{"compound": "zircon-type lutetium orthovanadate", "system": "Ag at the vanadium position (Ag_V), 16.7% Ag doping", "method": "GGA-PBEsol", "calculated largest gap near EF [eV]": 1.756, "calculated occupied-unoccupied gap [eV]": 0.517, "measured": "undoped LuVO4 (I41/amd): band gap = 3.76 eV (optical absorption)"}
{"compound": "Al3As2GaP2", "space_group": "#115", "system": "neutral Al on the As site (Al_As), supercell of 32 atoms", "method": "TASK", "remark": "doubtful: the moment doesn't fit the electron count, so bands are partly filled on this k-mesh", "calculated largest gap near EF [eV]": 0.774, "calculated occupied-unoccupied gap [eV]": 0.000}
{"compound": "Si6Ge5Sn", "space_group": "P-4m2", "method": "OFR2", "calculated largest gap near EF [eV]": 0.222, "calculated occupied-unoccupied gap [eV]": 0.222}
{"compound": "BeNaP", "space_group": "#187", "system": "Al at the Be position (Al_Be), 25% Al doping", "method": "r2SCAN+D3(BJ)", "calculated largest gap near EF [eV]": 0.844, "calculated occupied-unoccupied gap [eV]": 0.000}
{"compound": "CdGaNO", "space_group": "#29", "system": "Hg at the Ga position (Hg_Ga), 1 out of 8", "method": "HSE06 hybrid DFT", "calculated largest gap near EF [eV]": 1.145, "calculated occupied-unoccupied gap [eV]": 1.145, "total spin moment per cell [μ_B]": 1, "maximum local spin moment [μ_B]": 0.562}
{"compound": "SiO2 (silica)", "space_group": "#182", "method": "optB88-vdW", "calculated largest gap near EF [eV]": 5.371, "calculated occupied-unoccupied gap [eV]": 5.371, "measured": "SiO2 (quartz, P3121): band gap = 9.0 eV (approximate)"}
{"compound": "Hf2N2Se", "space_group": "#194", "method": "vdW-DF3-opt2", "calculated largest gap near EF [eV]": 0.625, "calculated occupied-unoccupied gap [eV]": 0.625}
{"compound": "CsGaSe2", "space_group": "#15", "method": "HSE06 hybrid DFT", "calculated largest gap near EF [eV]": 3.531, "calculated occupied-unoccupied gap [eV]": 3.531}
{"compound": "MoN2 (molybdenum dinitride)", "space_group": "#187", "system": "Cr at the Mo position (Cr_Mo), 1 out of 12", "method": "HSE06 hybrid DFT", "calculated largest gap near EF [eV]": 1.042, "calculated occupied-unoccupied gap [eV]": 1.042}
{"compound": "Bi2Cs5K", "space_group": "#187", "system": "neutral missing Cs atom (v_Cs) (next to 4 Bi and 7 Cs), supercell of 32 atoms", "method": "r2SCAN+D4", "calculated largest gap near EF [eV]": 0.310, "calculated occupied-unoccupied gap [eV]": 0.000}
{"compound": "rock-salt tin(II) telluride", "system": "S at the Te position (S_Te), 6.25% S doping", "method": "HSE06 hybrid DFT", "calculated largest gap near EF [eV]": 0.255, "measured": "undoped SnTe (NaCl type, Fm-3m): band gap = 0.18 eV (300 K)"}
{"compound": "chalcopyrite GeSb2Zn", "system": "Al at the Zn position (Al_Zn), 1 out of 8", "method": "HSE06 hybrid DFT", "calculated largest gap near EF [eV]": 0.386, "calculated occupied-unoccupied gap [eV]": 0.000}
{"compound": "CdO4U", "space_group": "#65", "system": "neutral missing U atom (v_U), supercell of 24 atoms", "method": "GGA-PBEsol", "remark": "doubtful: the moment doesn't fit the electron count, so bands are partly filled on this k-mesh", "calculated largest gap near EF [eV]": 0.927, "calculated occupied-unoccupied gap [eV]": 0.000}
{"compound": "Al2O5Si", "space_group": "#58", "method": "DFT-LDA", "calculated largest gap near EF [eV]": 4.920, "calculated occupied-unoccupied gap [eV]": 4.920, "measured": "band gap = 9.2 eV (andalusite, 300 K, normal-incidence specular reflectance)"}
{"compound": "Al2GaN3", "space_group": "#129", "system": "neutral Al on the Ga site (Al_Ga), supercell of 48 atoms", "method": "r2SCAN meta-GGA", "calculated largest gap near EF [eV]": 3.064, "calculated occupied-unoccupied gap [eV]": 3.064, "measured": "Al2GaN3 (alloy, P63mc): band gap = 4.87 eV (film, optical transmittance and reflectance)"}
{"compound": "Al2CoO8Te", "space_group": "#65", "system": "neutral Co on the Al site (Co_Al), supercell of 24 atoms", "method": "MS0", "remark": "doubtful", "calculated largest gap near EF [eV]": 0.498}
{"compound": "CaWO4 (calcium tungstate)", "space_group": "#141", "system": "N at the O position (N_O), 1 out of 24", "method": "HSE06 hybrid DFT", "calculated largest gap near EF [eV]": 2.809, "calculated occupied-unoccupied gap [eV]": 2.233, "total spin moment per cell [μ_B]": 1}
{"compound": "In2Ga2P3As", "space_group": "Fmm2", "system": "neutral O interstitial, 32-atom cell", "method": "GGA-PBEsol", "calculated largest gap near EF [eV]": 0.702, "calculated occupied-unoccupied gap [eV]": 0.702}
{"compound": "stannite-type CZTSe", "system": "Y at the Sn position (Y_Sn), 1 out of 4", "method": "r2SCAN meta-GGA", "calculated largest gap near EF [eV]": 0.282, "calculated occupied-unoccupied gap [eV]": 0.000, "measured": "undoped Cu2ZnSnSe4 (kesterite, I-4): band gap = 1.0 eV (approximate value)"}
{"compound": "Ba2O6SnTi", "space_group": "#225", "system": "N at the O position (N_O), 1 out of 24", "method": "HSE06 hybrid DFT", "remark": "doubtful: the run may have ended in a false, metastable or unconverged electronic or spin state", "calculated largest gap near EF [eV]": 2.839, "calculated occupied-unoccupied gap [eV]": 0.000}
{"compound": "AlNaP2Se6", "system": "As at the P position (As_P) in a sheet, 7.14% As doping", "method": "HSE06 hybrid DFT", "calculated largest gap near EF [eV]": 2.993, "calculated occupied-unoccupied gap [eV]": 2.993}
{"compound": "Ag2LiSbSe4", "space_group": "#82", "system": "Au at the Ag position (Au_Ag) (site 2 of 2), 1 out of 8", "method": "GGA-PBEsol", "calculated largest gap near EF [eV]": 0.631, "calculated occupied-unoccupied gap [eV]": 0.000}
{"compound": "thortveitite-type indium disilicate", "method": "HISS", "calculated largest gap near EF [eV]": 5.735, "calculated occupied-unoccupied gap [eV]": 5.735}
{"compound": "CoPtF6", "space_group": "P-31c", "system": "neutral Pt vacancy, 48-atom cell", "method": "HSE06 hybrid DFT", "calculated largest gap near EF [eV]": 2.421, "calculated occupied-unoccupied gap [eV]": 0.489, "total spin moment per cell [μ_B]": 22, "maximum local spin moment [μ_B]": 3.046}
{"compound": "Ge5Si", "space_group": "#157", "system": "C at the Si position (C_Si), 1 out of 6", "method": "HSE06 hybrid DFT", "calculated largest gap near EF [eV]": 0.327, "calculated occupied-unoccupied gap [eV]": 0.327}
{"compound": "K4CdCl6 (potassium hexachlorocadmate)", "space_group": "#167", "method": "DSH", "calculated largest gap near EF [eV]": 7.625, "calculated occupied-unoccupied gap [eV]": 7.625}
{"compound": "H6IrNaPb", "space_group": "#216", "system": "Pt at the Ir position (Pt_Ir), 1 out of 4", "method": "TASK", "calculated largest gap near EF [eV]": 2.636, "calculated occupied-unoccupied gap [eV]": 0.000}
{"compound": "N4SiSnZn2", "space_group": "#82", "system": "neutral Zn on the Si site (Zn_Si), supercell of 40 atoms", "method": "HSE06 hybrid DFT", "calculated largest gap near EF [eV]": 1.997, "calculated occupied-unoccupied gap [eV]": 0.000}
{"compound": "monoclinic barium bismuthate", "space_group": "#12", "system": "Ti at the Bi position (Ti_Bi) (site 2 of 2), 1 out of 6", "method": "HSE06 hybrid DFT", "calculated largest gap near EF [eV]": 0.318, "calculated occupied-unoccupied gap [eV]": 0.000}
{"compound": "AsBa2SbZn", "space_group": "#11", "system": "Se at the As position (Se_As), 12.5% Se doping", "method": "DD-RSH-CAM", "remark": "doubtful: a hybrid seldom loses a moment, so this one has probably kept a false state from its start", "calculated largest gap near EF [eV]": 0.756, "calculated occupied-unoccupied gap [eV]": 0.000, "total spin moment per cell [μ_B]": 0.000, "maximum local spin moment [μ_B]": 0.000}
{"compound": "chalcopyrite zinc silicon phosphide", "system": "Ru at the Si position (Ru_Si), 6.25% Ru doping", "method": "HSE06 hybrid DFT", "calculated largest gap near EF [eV]": 1.669, "calculated occupied-unoccupied gap [eV]": 1.669, "measured": "undoped ZnSiP2 (chalcopyrite, I-42d): band gap = 2.15 eV (single crystal, 77 K, pseudodirect, lowest of three valence bands, polarized optical absorption)"}
{"compound": "In2GaAlP4", "space_group": "P-4m2", "system": "Sn substituting for In, 25% Sn", "method": "WC", "calculated largest gap near EF [eV]": 0.912, "calculated occupied-unoccupied gap [eV]": 0.000, "measured": "undoped Al0.25Ga0.25In0.5P (alloy, F-43m): band gap = 2.25 eV (disordered alloy, at direct-indirect crossover composition)"}